First-principles data

trigonal AlB2N4Sc (P3m1) | GGA-PBEsol | calculated band gap 1.89 eV
tetragonal scheelite BiVO4 (I41/a), (001) surface, 8.7 Å film | r²SCAN | calculated band gap 2.15 eV
Ge2NiTi, (110) film, about 10 Å thick (on the ordered crystal's own axes), with Pt for the outermost Ni | GGA-PBEsol | calculated band gap 0.00 eV
Na2BrCl (P4/mmm) | HSE06@PBE | calculated band gap 5.81 eV
tetragonal InN3ScY (I4mm), (1 1 0) facet, 4.7 Å film | r²SCAN | calculated band gap 0.92 eV
cubic H6Na2Pt (Fm-3m), (1 1 0) facet, 10.2 Å film | PBE0@PBE | calculated band gap 5.40 eV
monoclinic AsFe2S2Sb (Pc) | DFT-LDA | calculated band gap 0.57 eV
rock-salt PbSe | HSE03 | calculated band gap 0.56 eV [expt.: band gap 0.27 eV (halite)]
TaSnTe4 (P2/m) | r²SCAN | calculated band gap 0.00 eV
potarite (HgPd), (1 1 0) facet, 10.6 Å film | GGA-PBE | calculated band gap 0.00 eV
Sn2Si5C5 (Cm) | optB88-vdW | calculated band gap 0.00 eV
orthorhombic InLiSe2 (Pna21), (0 1 0) facet, 4.3 Å film | PBE0@PBE | calculated band gap 3.86 eV [expt.: bulk InLiSe2 (Pna21): band gap 2.86 eV]
anatase O2Ti, (1 1 0) facet, 4.0 Å film | HSE | calculated band gap 3.49 eV [expt.: bulk O2Ti (anatase, I41/amd): band gap 3.2 eV]
zinc-blende BP (F-43m), (1 1 0) facet, 8.0 Å film | HSE06@PBE | calculated band gap 1.42 eV [expt.: bulk BP (zinc blende, F-43m): band gap 2.0 eV]
3C-CSi, (1 1 0) facet, 9.3 Å film, hydrogen-capped | rSCAN | calculated band gap 2.42 eV [expt.: bulk CSi (3C, F-43m): band gap 2.36 eV (approximate)]
monoclinic S3SeSn2 (Pm), sheet, 2 layers | DFT-LDA | calculated band gap 0.84 eV
CoTi, (110) film, about 8 Å thick, with Zr for the outermost Ti | DFT-LDA | calculated band gap 0.00 eV
orthorhombic MoSe4W (Pmma), sheet, 2 layers | optB88-vdW | calculated band gap 1.17 eV [expt.: Mo0.5W0.5Se2 (monolayer, P63/mmc): optical gap 1.65 eV (monolayer, 12 K, photoluminescence)]
monoclinic HfO4Zr (Pc), (0 1 0) facet, 10.1 Å film | GGA-PBE | calculated band gap 3.35 eV
delafossite CuInO2 (R-3m) | PBE+D3(BJ) | calculated band gap 0.43 eV
alpha-GeSe, sheet, 2 layers | HSE | calculated band gap 1.42 eV [expt.: GeSe (Pnma): band gap 1.26 eV (nanostructure, 4 layers, diffuse reflectance)]
rock-salt BaTe (Fm-3m), (1 1 0) facet, 7.4 Å film | HSE | calculated band gap 1.61 eV
monoclinic Hf4PtS8Se2 (Cm) | r2SCAN+D3(BJ)-ATM | calculated band gap 0.96 eV
orthorhombic O5Ta2 (Cmmm), (0 1 0) facet, 13.1 Å film | PBE0@PBE | calculated band gap 3.46 eV [expt.: bulk O5Ta2 (Amm2): band gap 4.0 eV (powder, diffuse reflectance)]
rhombohedral InO3Sc (R-3), (10-11) facet, 13.2 Å film | HSE | calculated band gap 3.97 eV
Cu2O (Pn-3m), (111) surface, 4.9 Å film | GGA-PBEsol | calculated band gap 0.77 eV [expt.: bulk Cu2O (Pn-3m): band gap 2.1 eV (direct)]
tetragonal S (P4/mmm) | PBE+D3(BJ) | calculated band gap 0.00 eV [expt.: S (orthorhombic, Fddd): band gap 2.6 eV]
orthorhombic GeSc (Cmcm), (0 1 0) facet, 10.1 Å film | DFT-LDA | calculated band gap 0.00 eV
tetragonal CuO2Sn (I4mm), (1 0 0) facet, 7.7 Å film | GGA-PBEsol | calculated band gap 0.00 eV
trigonal C2HfSi (P3m1) | HSE06@PBE | calculated band gap 1.98 eV
Sn4SSe7 (C2) | GGA-PBE | calculated band gap 1.36 eV
tetragonal AsCa2 (I4/mmm) | GGA-PBE | calculated band gap 0.00 eV